First-principles data

Compound & Space group & Case & Functional & Result & experiment \\
\hline
rhombohedral In3 S4 Se2 Tl3 & R-3m, #166 & - & HSE06 & calculated least direct gap 1.64 eV & - \\
orthorhombic Au1 Ga1 Li1 & Fmmm, #69 & - & r²SCAN & formation energy -0.38 eV per atom & - \\
Nb2VS4 & Cc & - & r²SCAN+rVV10 & density 5.00 g/cm³; cohesive energy 5.74 eV/atom & - \\
K2CrF6 & P63mc & - & r²SCAN+rVV10 & formation energy -3.06 eV per atom & - \\
monoclinic Fe2 O3 & C2, #5 & - & r²SCAN+U, by a search for non-collinear orders & net moment with spins free to turn 2.50 μB per formula unit & - \\
hexagonal Mn1 O3 Te1 & P6$_3$mc, #186 & transition: Néel & r²SCAN+U fit to orders & mean-field Néel temperature by the fit to orders 145 K; Curie-Weiss temperature by the fit to orders -169 K; magnon bandwidth by the fit to orders 16 meV; magnon speed by the fit to orders 6.7 km/s & Mn1 O3 Te1 (orthorhombic high-pressure form, MnSeO3 type, Pnma): Curie-Weiss temperature -130 K \\
CaMg2Cu3As3 & P4/nmm & - & HSE06 & calculated band gap 0.33 eV & - \\
triclinic F14 N3 Re3 & P1, #1 & - & the learned potential PET-MAD, at its own relaxed structure and not DFT's & volume in a learned potential, at its own relaxed structure 14.10 Å³ per atom; formation energy in a learned potential, at its own relaxed structures -1.884 eV per atom; energy above rivals in a learned potential, at its own relaxed structures -3 meV per atom & - \\
tetragonal F4 K1 Ti1 & P4/mmm, #123 & element: Ti & PBEsol+U+V (U and V by linear response) & largest moment of an atom by PBEsol+U+V 0.69 μB & - \\
Ce2Ru5B4 & Fmmm & no spin & r²SCAN & density 9.08 g/cm³; cohesive energy 6.37 eV/atom; states at Fermi level 0.674 per eV per atom & - \\
LuCuTe2 & P3m1 & - & r²SCAN & formation energy -0.97 eV per atom & - \\
MoOsIr & Ama2 & - & r²SCAN & bulk modulus 357 GPa & - \\
tetragonal Al1 Li1 O8 S2 & P-4, #81 & compare: mixture & RPBE & volume in RPBE 16.37 Å³ per atom; formation energy in RPBE -1.683 eV per atom & - \\
triclinic Cr1 Mo2 O5 & P-1, #2 & - & r²SCAN+U & formation energy -2.05 eV per atom & - \\
PbBi2O4 & I4/mmm & - & r²SCAN+rVV10 & volume 17.8 Å³ per atom & - \\
tetragonal Al4 Ce1 Ir1 Si2 & P4/mmm, #123 & - & GGA-PBE & calculated band gap 0.00 eV & band gap 0 eV (a metal, no gap) \\
BaFe3(PO4)3 & Imma & - & r²SCAN+U & formation energy -2.45 eV per atom & - \\
delta-ZrH$_2$ & - & - & r²SCAN & volume 9.2 Å³ per atom & ZrH2 (I4/mmm): volume 9.09 Å³/atom (diffraction) \\
orthorhombic Mn2 Na1 O4 & Imma, #74 & - & r²SCAN & largest atomic moment 3.27 μB; magnetisation 0.00 T; lead of parallel spins over the best other order -21 meV per magnetic atom & - \\
YCCl & C2/m & - & r²SCAN+rVV10 & volume 19.7 Å³ per atom & - \\
monoclinic C$_4$H$_8$N$_2$S$_2$ & C2/c, #15 & - & r²SCAN+D4 & formation energy 0.03 eV per atom & - \\
cubic Cd1 Rh1 Zr2 & Fm-3m, #225 & - & r²SCAN & formation energy -0.31 eV per atom & - \\
cubic Al1 Hf1 & Pm-3m, #221 & - & r²SCAN & formation energy -0.23 eV per atom & Al1 Hf1 (Cmcm): formation enthalpy -79.79 kJ/mol, or -0.4135 eV/atom (direct synthesis calorimetry) \\
K10Na5Al5H26 & Imm2 & - & r²SCAN & formation energy -0.30 eV per atom & - \\
CaMnSi2O6 & C2/c & - & r²SCAN+U & density 3.54 g/cm³; energy above competing phases -7 meV/atom & density 3.6 g/cm³ (johannsenite) \\
MgCu2-type SrPt$_2$ & - & - & r²SCAN & density 13.27 g/cm³; cohesive energy 5.33 eV/atom; states at Fermi level 0.67 per eV per atom & density 13.65 g/cm³ (Cu2Mg type (C15)) \\
Si2(CN2)N2 & C2 & - & r²SCAN+rVV10 & volume 12.7 Å³ per atom & - \\
hexagonal B6 V2 Zr1 & P6/mmm, #191 & - & GGA-PBE & bulk modulus 266 GPa & - \\
monoclinic B1 Ca1 Ir1 O5 & C2/c, #15 & - & r²SCAN & magnetic moment 0.00 μB per atom & - \\
PbZnF6 & R-3 & - & r²SCAN+rVV10 & calculated band gap 2.68 eV & - \\
Na2LiVO4 & Pc & - & HSE06 & calculated least direct gap 5.69 eV & - \\
tetragonal Ca1 Mg1 Te2 & P-42$_1$m, #113 & - & r²SCAN & density 4.12 g/cm³; energy above competing phases 102 meV/atom; cohesive energy 3.48 eV/atom & - \\